Relaxed structures from a DFT study of Co on Al's site in LaAlO3 (R-3c)

They can include metastable forms and reference structures, such as a clean host or a free molecule. Learned potentials proposed many of the starting structures, and made any amorphous part.

A periodic cell (Al15CoLa16O48, net moment 4 μB), relaxed in HSE06:
80
Lattice="-5.3688 3.0997 8.7405 -5.3688 -3.0997 -8.7405 0 -6.1993 8.7405" pbc="T T T"
La -5.38 -3.099 -5.464
Al -2.685 -1.55 -4.369
O -5.18 -4.639 -3.289
O -6.798 -2.478 -3.276
O -4.113 -2.157 -3.264
Al -5.368 -3.1 -2.185
La -5.36 -6.181 -1.087
O -6.623 -4.045 -1.104
O -3.94 -3.724 -1.094
La -8.045 -1.556 -1.103
O -5.56 -1.56 -1.083
La -2.691 -1.561 -1.085
Al -2.685 -4.65 0.001
Al -5.37 0 0.001
Co -0.001 0 0.001
O -5.131 -7.671 1.11
O -6.802 -5.574 1.094
O -4.11 -5.222 1.121
O -7.86 -3.09 1.082
La -5.374 -3.099 1.092
O -2.485 -3.086 1.073
O -9.489 -0.964 1.103
O -4.148 -0.94 1.112
O -6.82 -0.597 1.09
O -1.503 -0.586 1.154
Al -5.367 -6.177 2.202
Al -8.045 -1.556 2.194
Al -2.707 -1.557 2.201
O -6.628 -7.156 3.259
O -3.937 -6.794 3.306
La -8.063 -4.651 3.277
O -5.581 -4.654 3.299
La -2.677 -4.653 3.282
O -9.304 -2.498 3.27
O -3.938 -2.517 3.269
O -6.616 -2.159 3.277
O -1.254 -2.174 3.279
O -8.265 -0.001 3.272
La -5.373 0.009 3.278
O -2.901 -0.021 3.319
Al -5.369 -3.1 4.372
Al -0.001 -3.1 4.371
Al -2.685 1.55 4.371
O -7.838 -6.179 5.423
O -5.158 -1.545 5.444
O -6.803 0.594 5.436
La -5.366 -6.208 5.465
O -2.474 -6.199 5.471
O -9.485 -4.026 5.463
O -4.123 -4.042 5.465
O -6.801 -3.682 5.473
O -1.434 -3.703 5.473
La -2.676 -1.551 5.466
La -8.064 -1.546 5.461
O -4.111 0.956 5.484
Al -8.032 -4.643 6.541
Al -2.695 -4.644 6.549
Al -5.373 -0.023 6.541
O -9.237 -5.613 7.587
O -6.591 -5.259 7.63
O -1.25 -5.237 7.639
O -6.629 -0.978 7.621
O -3.937 -0.625 7.648
O -5.609 1.471 7.632
O -3.919 -5.604 7.653
O -8.254 -3.114 7.67
La -5.364 -3.102 7.65
O -2.879 -3.11 7.66
Al -2.685 -1.55 8.741
La -8.049 -4.641 9.828
O -5.18 -4.64 9.825
La -2.695 -4.642 9.846
O -6.799 -2.476 9.836
O -4.117 -2.154 9.846
La -5.38 -0.017 9.829
Al -5.371 -3.1 10.928
O -6.627 -4.043 12.006
O -3.942 -3.722 12.018
O -5.56 -1.561 12.031
La -5.358 -3.103 14.205

A periodic cell (Al15CoLa16O48), relaxed in HSE06 with forces of up to 0.14 eV/Å left:
80
Lattice="-5.3688 3.0997 8.7405 -5.3688 -3.0997 -8.7405 0 -6.1993 8.7405" pbc="T T T"
La -5.368 -3.1 -5.488
Al -2.685 -1.55 -4.369
O -5.184 -4.638 -3.293
O -6.798 -2.471 -3.277
O -4.109 -2.156 -3.262
Al -5.369 -3.1 -2.186
La -5.372 -6.206 -1.086
O -6.628 -4.046 -1.106
O -3.938 -3.724 -1.092
O -5.56 -1.561 -1.077
La -8.06 -1.547 -1.083
La -2.679 -1.544 -1.086
Al -2.685 -4.65 0.001
Al -5.37 0 0.001
Co -0.001 0 0.001
O -5.155 -7.739 1.076
O -6.797 -5.582 1.088
O -4.115 -5.247 1.115
O -7.861 -3.088 1.083
La -5.37 -3.1 1.093
O -2.484 -3.081 1.069
O -9.497 -0.948 1.097
O -4.117 -0.93 1.098
O -6.804 -0.602 1.102
O -1.439 -0.576 1.11
Al -5.374 -6.191 2.192
Al -8.042 -1.552 2.194
Al -2.69 -1.559 2.19
O -6.628 -7.153 3.255
O -3.945 -6.82 3.281
La -8.062 -4.653 3.28
O -5.577 -4.663 3.295
La -2.678 -4.655 3.279
O -9.304 -2.495 3.269
O -3.935 -2.512 3.26
O -6.616 -2.162 3.277
O -1.25 -2.173 3.27
O -8.248 -0.009 3.287
La -5.368 0.009 3.279
O -2.877 -0.02 3.298
Al -5.37 -3.1 4.371
Al -0.001 -3.1 4.371
Al -2.685 1.55 4.371
O -7.862 -6.18 5.445
O -5.163 -1.536 5.447
La -5.371 -6.208 5.463
O -2.491 -6.191 5.455
O -9.489 -4.026 5.473
O -4.124 -4.038 5.465
O -6.805 -3.688 5.483
O -1.436 -3.705 5.474
La -8.062 -1.544 5.464
La -2.678 -1.548 5.463
O -6.794 0.62 5.461
O -4.111 0.953 5.487
Al -2.697 -4.648 6.548
Al -8.049 -4.641 6.552
Al -5.365 -0.009 6.55
O -9.3 -5.623 7.632
O -3.935 -5.598 7.64
O -6.622 -5.27 7.644
O -1.242 -5.252 7.645
La -5.368 -3.1 7.649
O -6.624 -0.953 7.628
O -8.255 -3.119 7.674
O -2.879 -3.112 7.659
O -3.942 -0.618 7.654
O -5.584 1.539 7.666
Al -2.685 -1.55 8.741
La -8.061 -4.657 9.829
La -2.68 -4.653 9.826
O -5.179 -4.639 9.819
O -6.801 -2.476 9.834
O -4.112 -2.154 9.848
La -5.367 0.007 9.828
Al -5.37 -3.1 10.928
O -6.63 -4.044 12.005
O -3.941 -3.729 12.019
O -5.556 -1.561 12.035
La -5.371 -3.1 14.23

A periodic cell (Al15CoLa16O48, charge +2, net moment 2 μB), relaxed in DD-RSH-CAM with forces of up to 0.13 eV/Å left:
80
Lattice="-5.3688 3.0997 8.7405 -5.3688 -3.0997 -8.7405 0 -6.1993 8.7405" pbc="T T T"
La -5.375 -3.119 -5.417
O -5.225 -4.659 -3.26
O -6.775 -2.453 -3.291
O -4.096 -2.181 -3.281
Al -5.374 -3.091 -2.188
La -5.31 -6.109 -1.132
O -6.646 -4.004 -1.097
O -3.951 -3.736 -1.1
La -8.041 -1.57 -1.086
O -5.535 -1.56 -1.091
La -2.717 -1.584 -1.103
Al -2.679 -4.632 0
Co -10.715 -0.018 0.039
Al -5.358 -0.013 -0.009
Al -8.017 -4.617 0.052
O -6.77 -5.615 1.035
O -4.1 -5.225 1.108
O -7.853 -3.139 1.138
La -5.36 -3.065 1.101
O -2.489 -3.061 1.065
O -9.412 -1.031 1.062
O -4.072 -0.892 1.074
O -6.751 -0.661 1.111
O -1.408 -0.566 1.123
O -5.008 -7.731 1.359
Al -5.424 -6.113 2.184
Al -8.039 -1.568 2.202
Al -2.682 -1.543 2.184
O -3.993 -6.861 3.243
La -2.64 -4.582 3.237
O -6.681 -7.07 3.283
La -8.072 -4.638 3.307
O -5.542 -4.65 3.287
O -9.314 -2.462 3.299
O -3.952 -2.466 3.254
O -6.635 -2.181 3.307
O -1.263 -2.191 3.261
O -8.231 0.008 3.259
La -5.369 -0.018 3.287
O -2.849 -0.006 3.29
Al -5.372 -3.108 4.372
Al -0.004 -3.104 4.367
Al -8.013 1.494 4.382
Al -2.69 1.552 4.383
O -2.536 -6.212 5.411
O -1.452 -3.744 5.414
La -8.052 -1.567 5.446
La -2.683 -1.523 5.419
O -6.778 0.6 5.421
O -7.944 -6.209 5.505
La -5.437 -6.203 5.503
O -9.489 -4.02 5.468
O -4.123 -3.999 5.466
O -6.799 -3.755 5.477
O -5.2 -1.564 5.455
O -4.086 0.887 5.487
Al -2.738 -4.683 6.462
Al -5.376 -0.027 6.533
Al -8.074 -4.643 6.558
O -3.985 -5.581 7.593
O -2.794 -3.155 7.637
La -5.443 -3.098 7.633
O -6.634 -0.926 7.627
O -5.593 1.545 7.58
O -9.38 -5.509 7.669
O -6.673 -5.313 7.661
O -1.377 -5.028 7.742
O -8.195 -3.098 7.658
O -3.935 -0.713 7.656
La -7.947 -4.669 9.821
O -5.224 -4.646 9.816
O -6.774 -2.444 9.826
O -4.067 -2.228 9.832
La -5.348 -0.035 9.833
La -2.759 -4.654 9.891
Al -5.369 -3.098 10.922
O -6.658 -4.017 11.991
O -5.516 -1.547 11.996
O -3.991 -3.753 12.052
La -5.344 -3.126 14.149

A periodic cell (Al15CoLa16O48, charge +1, net moment 1 μB), relaxed in DD-RSH-CAM:
80
Lattice="-5.3688 3.0997 8.7405 -5.3688 -3.0997 -8.7405 0 -6.1993 8.7405" pbc="T T T"
La -5.372 -3.098 -5.455
Al -2.686 -1.554 -4.371
O -5.203 -4.646 -3.29
O -6.788 -2.461 -3.283
O -4.1 -2.18 -3.266
Al -5.371 -3.103 -2.188
La -5.365 -6.176 -1.097
O -6.644 -4.025 -1.107
O -3.953 -3.748 -1.091
La -8.036 -1.57 -1.097
O -5.534 -1.561 -1.083
La -2.709 -1.558 -1.097
Al -2.686 -4.654 -0.001
Al -5.371 -0.004 0
Co -0.002 -0.004 -0.001
O -5.163 -7.777 1.066
O -6.782 -5.575 1.084
O -4.108 -5.276 1.112
O -7.886 -3.089 1.086
La -5.373 -3.107 1.094
O -2.507 -3.082 1.074
O -9.521 -0.933 1.07
O -4.102 -0.919 1.095
O -6.8 -0.629 1.1
O -1.408 -0.579 1.089
Al -5.376 -6.173 2.206
Al -8.025 -1.564 2.206
Al -2.71 -1.575 2.204
O -6.636 -7.129 3.256
O -3.958 -6.837 3.277
La -8.06 -4.652 3.279
O -5.559 -4.657 3.291
La -2.682 -4.659 3.277
O -9.317 -2.475 3.26
O -3.95 -2.498 3.265
O -6.624 -2.181 3.282
O -1.266 -2.187 3.269
O -8.234 -0.015 3.277
La -5.365 0.003 3.28
O -2.855 -0.019 3.282
Al -5.371 -3.104 4.37
Al -0.002 -3.104 4.37
Al -2.686 1.546 4.37
O -5.183 -1.551 5.447
O -7.888 -6.188 5.457
La -5.377 -6.212 5.46
O -2.509 -6.193 5.462
O -9.476 -4.021 5.47
O -4.118 -4.026 5.457
O -6.791 -3.711 5.475
O -1.426 -3.731 5.479
La -2.682 -1.553 5.461
La -8.058 -1.55 5.462
O -6.784 0.629 5.462
O -4.107 0.923 5.483
Al -8.032 -4.631 6.536
Al -2.716 -4.644 6.533
Al -5.365 -0.035 6.533
O -3.943 -5.577 7.639
O -6.64 -5.289 7.644
La -5.371 -3.099 7.645
O -6.634 -0.93 7.627
O -9.333 -5.63 7.65
O -1.221 -5.275 7.669
O -8.235 -3.125 7.666
O -2.857 -3.12 7.654
O -3.96 -0.633 7.656
O -5.579 1.568 7.672
Al -2.686 -1.554 8.74
La -8.033 -4.648 9.836
O -5.207 -4.646 9.822
La -2.704 -4.64 9.836
O -6.788 -2.46 9.83
O -4.097 -2.184 9.846
La -5.377 -0.033 9.836
Al -5.371 -3.104 10.927
O -6.641 -4.029 12.005
O -3.953 -3.746 12.022
O -5.538 -1.561 12.029
La -5.371 -3.107 14.194

A periodic cell (Al15CoLa16O48), relaxed in DD-RSH-CAM:
80
Lattice="-5.3688 3.0997 8.7405 -5.3688 -3.0997 -8.7405 0 -6.1993 8.7405" pbc="T T T"
La -5.37 -3.095 -5.482
Al -2.685 -1.55 -4.369
O -5.19 -4.642 -3.286
O -6.797 -2.472 -3.278
O -4.109 -2.165 -3.267
Al -5.37 -3.099 -2.185
La -5.369 -6.205 -1.086
O -6.627 -4.039 -1.101
O -3.939 -3.722 -1.091
O -5.555 -1.556 -1.083
La -8.06 -1.545 -1.087
La -2.675 -1.544 -1.087
Al -2.685 -4.65 0.001
Al -5.37 0 0.001
Co -0.001 0 0.001
O -5.174 -7.742 1.087
O -6.798 -5.577 1.092
O -4.114 -5.259 1.106
O -7.869 -3.092 1.087
La -5.373 -3.103 1.091
O -2.499 -3.091 1.083
O -9.491 -0.94 1.096
O -4.116 -0.93 1.096
O -6.799 -0.611 1.101
O -1.436 -0.6 1.104
Al -5.372 -6.189 2.193
Al -8.044 -1.553 2.193
Al -2.692 -1.558 2.193
O -6.629 -7.135 3.268
O -3.944 -6.821 3.281
La -8.058 -4.651 3.278
O -5.559 -4.657 3.288
La -2.679 -4.652 3.278
O -9.307 -2.486 3.272
O -3.939 -2.494 3.269
O -6.621 -2.169 3.278
O -1.254 -2.175 3.275
O -8.238 -0.008 3.285
La -5.368 0.008 3.279
O -2.869 -0.012 3.289
Al -5.37 -3.1 4.371
Al -0.001 -3.1 4.371
Al -2.685 1.55 4.371
O -7.871 -6.188 5.454
La -5.372 -6.209 5.463
O -2.502 -6.193 5.457
O -9.485 -4.025 5.467
O -4.118 -4.031 5.464
O -6.8 -3.707 5.473
O -1.433 -3.712 5.47
La -8.059 -1.549 5.464
O -5.179 -1.544 5.454
La -2.682 -1.547 5.465
O -6.795 0.621 5.461
O -4.111 0.936 5.475
Al -2.695 -4.647 6.549
Al -5.366 -0.011 6.549
Al -8.047 -4.641 6.55
O -9.303 -5.601 7.638
O -3.941 -5.588 7.641
O -6.623 -5.27 7.647
O -1.249 -5.26 7.647
O -6.626 -0.94 7.637
O -8.24 -3.109 7.659
La -5.369 -3.095 7.651
O -2.871 -3.109 7.655
O -3.942 -0.623 7.651
O -5.565 1.542 7.655
Al -2.685 -1.55 8.741
La -8.064 -4.655 9.83
La -2.678 -4.657 9.829
O -5.184 -4.643 9.825
O -6.8 -2.478 9.833
O -4.111 -2.162 9.843
La -5.37 0.004 9.828
Al -5.37 -3.1 10.928
O -6.63 -4.036 12.009
O -3.942 -3.728 12.02
O -5.549 -1.557 12.028
La -5.371 -3.103 14.224

A periodic cell (Al15CoLa16O48, net moment 4 μB), relaxed in DD-RSH-CAM:
80
Lattice="-5.3688 3.0997 8.7405 -5.3688 -3.0997 -8.7405 0 -6.1993 8.7405" pbc="T T T"
La -5.379 -3.097 -5.454
Al -2.685 -1.55 -4.369
O -5.189 -4.64 -3.288
O -6.794 -2.472 -3.275
O -4.109 -2.164 -3.264
Al -5.368 -3.1 -2.185
La -5.359 -6.177 -1.088
O -6.627 -4.036 -1.104
O -3.944 -3.729 -1.093
La -8.043 -1.555 -1.101
O -5.551 -1.56 -1.084
La -2.694 -1.557 -1.087
Al -2.685 -4.65 0.001
Al -5.37 0 0.001
Co -0.001 0 0.001
O -5.141 -7.679 1.113
O -6.799 -5.571 1.092
O -4.105 -5.233 1.118
O -7.867 -3.093 1.085
La -5.375 -3.101 1.098
O -2.493 -3.086 1.073
O -9.489 -0.957 1.101
O -4.143 -0.935 1.109
O -6.813 -0.604 1.091
O -1.493 -0.598 1.15
Al -5.366 -6.182 2.198
Al -8.05 -1.553 2.189
Al -2.702 -1.554 2.198
O -6.631 -7.15 3.261
O -3.938 -6.8 3.305
O -5.568 -4.655 3.294
La -8.055 -4.65 3.277
La -2.679 -4.647 3.282
O -9.309 -2.492 3.27
O -3.941 -2.503 3.268
O -6.624 -2.165 3.277
O -1.256 -2.177 3.28
O -8.258 -0.001 3.273
La -5.374 0.004 3.28
O -2.891 -0.017 3.314
Al -5.37 -3.1 4.371
Al -0.001 -3.1 4.371
Al -2.685 1.55 4.371
O -7.848 -6.183 5.429
O -5.171 -1.546 5.449
O -6.801 0.6 5.437
La -5.365 -6.203 5.462
O -2.482 -6.199 5.469
O -9.482 -4.023 5.462
O -4.115 -4.035 5.465
O -6.799 -3.696 5.474
O -1.431 -3.708 5.472
La -8.061 -1.551 5.461
La -2.684 -1.55 5.465
O -4.108 0.95 5.481
Al -8.037 -4.645 6.545
Al -5.373 -0.018 6.544
Al -2.69 -4.647 6.553
O -9.246 -5.602 7.592
O -6.596 -5.265 7.633
O -1.251 -5.243 7.641
La -5.364 -3.1 7.645
O -6.633 -0.967 7.624
O -5.599 1.478 7.629
O -3.927 -5.596 7.651
O -8.246 -3.113 7.67
O -2.872 -3.108 7.658
O -3.94 -0.629 7.651
Al -2.685 -1.55 8.741
La -8.046 -4.643 9.829
O -5.188 -4.64 9.826
La -2.697 -4.644 9.844
O -6.794 -2.471 9.835
O -4.112 -2.163 9.846
La -5.38 -0.023 9.83
Al -5.371 -3.099 10.928
O -6.63 -4.035 12.006
O -3.945 -3.728 12.018
O -5.551 -1.56 12.03
La -5.36 -3.103 14.197
